First-principles data

Task: estimate the DFT (r2SCAN) result for Ti2ZrBa3O9 (Cmm2, orthorhombic).
Answer: volume 13.6 Å³ per atom

Q: What does PET-OMAD-S (machine-learned potential) give for Cs4WTeO6 (P3) (+2.25% shear strain between [1-100] and [11-20])?
A: The energy relative to the unstrained cell is 0.041 meV/atom and the shear stress is 0.125 GPa.

Q: What does DFT (PBEsol) give for Pb2SSe (P4/mmm)?
A: The formation energy is -0.53 eV per atom.

Q: What does CHGNet 0.3.0 (machine-learned potential) give for ZrFe2CaO6 (R3, rhombohedral) (remark: doubtful: it relaxed to a cell whose proportions differ from the given one's by over 8%)?
A: The lowest optical phonon at the zone centre (negative if imaginary) is 126.9 cm⁻¹.

Task: estimate the PW91 result for SiTi (I-4m2, tetragonal).
Answer: volume 16.0 Å³ per atom

Task: estimate the PBE+U result for Mn2K3SbO6 (C2/m, monoclinic).
Answer: largest spin moment on one atom 4.610 μB

Task: estimate the MACE-MPA-0 (machine-learned potential) result for 2H-gallium arsenide.
Answer: elastic constant C44 25.80 GPa, Poisson's ratio (Hill average) 0.292, Vickers hardness (empirical estimate) 4.794 GPa, longitudinal speed of sound in a polycrystal 4.620 km/s, transverse speed of sound in a polycrystal 2.503 km/s and elastic Debye temperature 289.5 K
Measurements on GaAs (F-43m) find a Poisson's ratio of 0.25, a Knoop hardness of 7.5 GPa, a longitudinal speed of sound of 5.24 km/s, a transverse speed of sound of 3.35 km/s (single crystal, 300 K, piezoelectrically active shear mode) and a Debye temperature of 360 K (300 K).

Q: What does MEAM (force field) give for Ni9FeMn2 (Cmmm, orthorhombic) ((001)-plane biaxial strain: -1%)?
A: The volume is 11.2 Å³ per atom.